crystal  symmetry  system  method  remark  result  expt.
PbSnBi2  #160  -  PBEsol  doubtful: the k-mesh, or the interpolation on it, may be too coarse  electronic density of states near the Fermi level (within about 0.2 eV) 0.532 states/eV per atom; average electron speed at the Fermi level 10.08 10⁵ m/s  -
AlInN2  #123  -  GW (G₀W₀@PBE)  -  computed Eg (direct) 2.835 eV  Al0.5In0.5N (alloy, wurtzite, P63mc): optical gap 2.56 eV (film, sputtered on sapphire, degenerate n-type 10^20-10^21 cm-3, Burstein-Moss shifted)
MgHfS3  #99  -  PET-OMAD-S+D3(BJ) (machine-learned potential)  -  lowest zone-center optical phonon frequency (negative if imaginary) -38.45 cm-1  -
TaMo2WAs6  Cm  -1.5% uniaxial strain along [010]  PBEsol  -  d_max from W to its first coordination shell 2.562 Å; mean ε_trans 0.572 %  -
tetragonal scheelite NaO4I  -  -  MACE-MPA-0 (machine-learned potential)  -  atomic volume 16 Å³ per atom  volume 14.18 Å³/atom (diffraction)
Hf2TiCN2  Imm2  on the lattice of Hf2ZrCN2  PW91  -  electronic density of states near the Fermi level (within about 0.2 eV) 0.351 states/eV per atom  -
Pb2AsTaO6  #38  with the lattice vectors of Pb2SbTaO6  PBE  -  computed band gap 1.2 eV  -
Sn5S3Se7  #156  ε_biax = +1.5% in the (0001) plane  r2SCAN+D3(BJ)  -  length of lattice vector a 3.833 Å; c-axis lattice parameter 30.28 Å; density 5.356 g/cm³; average nearest-neighbor distance 2.677 Å; smallest first-neighbour distance of sulfur 2.623 Å; d_max from S to its first coordination shell 2.625 Å  -
Mg3FeAlO6  #160  -  PBE+U  -  heat of formation -2.8 eV per atom  -
HfZr2TiSe8  #121  -  r2SCAN  -  computed Eg (direct) 0.585 eV  -
titanium orthosilicate  #216  -  PET-MAD-S 1.6 (machine-learned potential)  -  atomic volume 20 Å³ per atom  -
platinum  -  -  r2SCAN  -  electronic density of states near the Fermi level (within about 0.2 eV) 1.763 states/eV per atom; average electron speed at the Fermi level 4.316 10⁵ m/s; G_Hill 51.01 GPa; modulus of elasticity (Hill average) 144.1 GPa; C11 330.6 GPa; C12 243.7 GPa  shear modulus 60.9 GPa (annealed), Young's modulus 170 GPa (polycrystal, wire), C11 347 GPa (cubic, single crystal, 298 K), C12 251 GPa (fcc)
famatinite-type Cu3AsSe4  -  external pressure of 6 GPa  WC  -  electronic density of states near the Fermi level (within about 0.2 eV) 0.232 states/eV per atom  -
Sr2HfSnO6  #127  -  SevenNet-l3i5 (machine-learned potential)  -  heat of formation -2.8 eV per atom  -
STO  #160  -  LDA  doubtful  atomic volume 12 Å³ per atom  SrTiO3 (Pm-3m): volume 11.91 Å³/atom (diffraction)
LaMnAu2  #123  -  revPBE  doubtful: it includes the strain energy of another functional's geometry  heat of formation -0.4 eV per atom  -